tetragonal K₄Mg₄As₂BiSb [I4mm, No. 107] | PET-OMat-S (machine-learned potential) | formation energy: -0.58 eV atom⁻¹
hexagonal LaNi₂Ga [P6₃/mmc, No. 194] | hybrid DFT (HSE06) | near-Fermi-level density of states (DOS, window half-width ≈ 0.2 eV): 0.570 states/eV per atom
tetragonal ordered NbGa₁.₅Al₁.₅ [P-4m2, No. 115], neutral point defect Ga_Nb, 32-atom cell | hybrid DFT (HSE06) | calculated HOMO-LUMO energy gap ΔEHL: 0.027 eV
W2S3Te [C2/m], sheet, 1 layer | rVV10 (remark: doubtful) | reciprocal of the direction-averaged inverse hole effective mass: 3.397 mₑ
CoNi3Cu4 [Cmm2], neutral Ni-on-Cu antisite (site 3 of 3), 32-atom cell, from the pure elements | MACE-MPA-0 (machine-learned potential) | defect formation energy: -0.10 eV
orthorhombic SrZnGa₂Sn(100) [Imm2, No. 44], 8.9 Å film | r2SCAN+SOC | WF: 3.92 eV
tetragonal InAsO₄ (indium arsenate) [I4₁/amd, No. 141] | DFT (PBEsol) | lowest zone-centre optic mode frequency (negative when imaginary): 55.78 cm-1 | ε∞ (isotropic average): 4.147 | orientationally averaged refractive index in the long-wavelength limit: 2.036
MgCd3S3Se [P3m1], neutral Cd vacancy (site 3 of 3), 32-atom cell | DFT (r2SCAN) | mean outward relaxation of the nearest neighbours around the defect: -0.165 Å | largest displacement of a host atom: 0.174 Å
SrLaSi4 [I-4m2], neutral Sr interstitial, 30-atom cell | vdW-DF3-opt2 | near-Fermi-level density of states (DOS, window half-width ≈ 0.4 eV): 0.395 states/eV per atom
TiO2(B) [C2/m] | v2-sregTM | calculated band gap Eg: 3.02 eV [experiment: band gap = 3.0 eV (TiO2 (B), n-type)]
PdPt3Se8 [R-3] | DFT (PBEsol) | near-Fermi-level density of states (DOS, window half-width ≈ 0.4 eV): 0.586 states/eV per atom | VRH Poisson's ratio: 0.371 | longitudinal wave velocity of the polycrystalline aggregate: 4.215 km s⁻¹ | vt (polycrystal): 1.906 km s⁻¹ | Debye temperature (elastic): 238.7 K
shcherbinaite (vanadium(V) oxide), point defect Mn_V, 1 in 8 | hybrid DFT (HSE06) (remark: doubtful) | calculated max. energy gap near EF: 2.820 eV [experiment: V2O5 (Pmmn): band gap = 2.17 eV (n-type, bulk oxide)]
tetragonal YbRhIn₅ [P4/mmm, No. 123], point defect Ca_Yb, 1 in 4 | DFT (r2SCAN) | lattice parameter along the a axis: 4.629 Å | c-axis lattice parameter: 7.467 Å | average distance from the dopant site to its 12 nearest neighbors: 3.250 Å | relative change in mean atomic volume: 0.559 %
rhombohedral MgPt₂Zn₂Ga₂ [R-3m, No. 166], point defect Al_Pt, 1 in 8 | optB88-vdW (remark: doubtful: it includes the strain energy of another functional's geometry) | substitution energy E_sub: 1.96 eV
hexagonal Ru₃Ni(11-20) [P-6m2, No. 187], 8.0 Å film | DFT (r2SCAN) | mean distance to the closest neighbouring atom: 2.489 Å | slab thickness between the outermost nuclei: 6.617 Å | shortest interatomic distance d_min: 2.355 Å
tetragonal Mg₂ZrO₄ [I4₁/amd, No. 141], point defect Se_O, 1 in 16 | DFT (r2SCAN) | lattice parameter along the a axis: 6.198 Å | c-axis lattice parameter: 8.743 Å | average distance from the dopant site to its 4 nearest neighbors: 2.559 Å | relative change in mean atomic volume: 4.354 %
monoclinic Ta₂NbW₃Al₂ [C2, No. 5] | DFT (r2SCAN) | formation energy: -0.14 eV atom⁻¹
tetragonal HfCo₄Ge₆ [I-42m, No. 121], point defect Sb_Ge (site 1 of 2), 1 in 18 | hybrid DFT (HSE06) | near-Fermi-level density of states (DOS, window half-width ≈ 0.4 eV): 0.372 states/eV per atom
Pt2Cu2Al [R-3m], neutral Al vacancy, 35-atom cell, from the pure elements | hybrid DFT (HSE06) (remark: doubtful: it includes the strain energy of another functional's geometry) | defect formation energy: 0.74 eV
orthorhombic CaTiO₃ (calcium titanate) [Imma, No. 74] | DD-r2SCANH | calculated max. energy gap near EF: 4.152 eV | calculated HOMO-LUMO energy gap ΔEHL: 4.152 eV [experiment: CaTiO3 (perovskite, Pnma): band gap = 3.56 eV]
orthorhombic KTaO₃ (KTO) [Cmmm, No. 65], neutral point defect V_O (site 3 of 3), 30-atom cell | DD-RSH-CAM (remark: doubtful: the moment doesn't fit the electron count, so bands are partly filled on this k-mesh) | calculated max. energy gap near EF: 3.459 eV | calculated HOMO-LUMO energy gap ΔEHL: 0.000 eV | total spin moment per cell: 1.75 Bohr magnetons | largest local magnetic moment (spin contribution): 0.146 Bohr magnetons [experiment: undoped KTaO3 (Pm-3m): band gap = 3.6 eV (powder, diffuse reflectance absorption spectroscopy)]
trigonal ordered Na₀.₅Li₀.₅NbSe₂ [P-3m1, No. 164], neutral point defect V_Na, 32-atom cell, from the pure elements | hybrid DFT (HSE06) (remark: doubtful: it includes the strain energy of another functional's geometry) | defect formation energy: 1.15 eV
rhombohedral Ba₈Rh₃Ag [R-3m, No. 166], neutral point defect V_Ba (next to 3 Rh), 24-atom cell | DFT (r2SCAN) | mean outward relaxation of the nearest neighbours around the defect: 0.283 Å | largest displacement of a host atom: 0.340 Å
AgAsS [Pnma], (001) surface, 11.8 Å film | DFT (r2SCAN) | mean distance to the closest neighbouring atom: 2.280 Å | slab thickness between the outermost nuclei: 10.96 Å | shortest interatomic distance d_min: 2.126 Å